Simulation summary

According to HSEsol, 3R-AgInO$_{2}$ (-1.2% uniaxial strain along [1-100]) (remark: without LO-TO splitting) has a highest optical phonon frequency at Γ of 640 cm^-1. Measurements on unstrained AgInO2 (3-layer polytype, R-3m) find a highest zone-centre phonon of 614 cm⁻¹ (powder, Raman).
According to DFT-PBEsol, Ge1 Mg2 O4 (Imma) (at 8 GPa) has a static dielectric constant κ of 8.1.
According to DD-RSH-CAM, Al1 Ga3 N4 (I-42m) (+2.4% biaxial strain in the (001) plane) has a calculated band gap of 3.77 eV. Experimentally, Al0.25Ga0.75N (alloy, amorphous) has an optical gap of 4.1 eV (film, from transmission cutoff near 300 nm, UV-visible transmission).
According to DFT-PBEsol, Cu1 Nb1 Ni2 (P4/mmm) has a bulk modulus K of 200 GPa.
According to DFT-r2SCAN, Gd1 Mg5 (P2/m) (remark: doubtful: it relaxed to a cell whose proportions differ from the given one's by over 8%) has a density of states N(E) averaged over approximately E$_{F}$ ± 0.4 eV of 0.534 states/eV per atom, a spin polarisation near the Fermi level of -1.14 %, a maximum phonon frequency at Γ (simulation cell) of 246.3 cm^-1 and a maximum site-projected spin moment of 7.511 Bohr magnetons.
According to DFT-PBEsol, Cd2 Mn1 S3 (P6$_{3}$mc) (on the lattice of Cd2ZnS3) (remark: without LO-TO splitting) has a highest optical phonon frequency at Γ of 335 cm^-1.
According to PET-OMat-S (machine-learned potential), Al2 Au1 Ni1 (R3m) has an atomic volume of 15.1 A^3/atom.
At the DFT-HSE06 level, Cu3Au-type Mn$_{3}$Pt (-1.2% uniaxial strain along [110]) shows a lowest q = 0 optical phonon frequency ν$_{opt}$ (minus sign if imaginary) of 114.3 cm^-1.
At the SevenNet-l3i5 (machine-learned potential) level, Cu1 N1 O3 (R-3c) shows an atomic volume of 10.5 A^3/atom.
At the optB86b-vdW level, CoPt3 (Pm-3m) shows a density of states N(E) averaged over approximately E$_{F}$ ± 0.4 eV of 1.376 states/eV per atom, a spin polarisation near the Fermi level of -44.82 % and a maximum site-projected spin moment of 1.909 Bohr magnetons. As measured, it has an ordered moment of 1.64 μB (for Co, polarized neutron diffraction).
According to rVV10, Co1 I1 Te1 (Pmmn) (at 2 GPa) has a density of states N(E) averaged over approximately E$_{F}$ ± 0.2 eV of 0.566 states/eV per atom.
At the vdW-DF2 level, Al1 C1 O1 Y1 (P6$_{3}$mc) shows a calculated smallest valence-to-conduction band gap at the same k-point of 2.177 eV.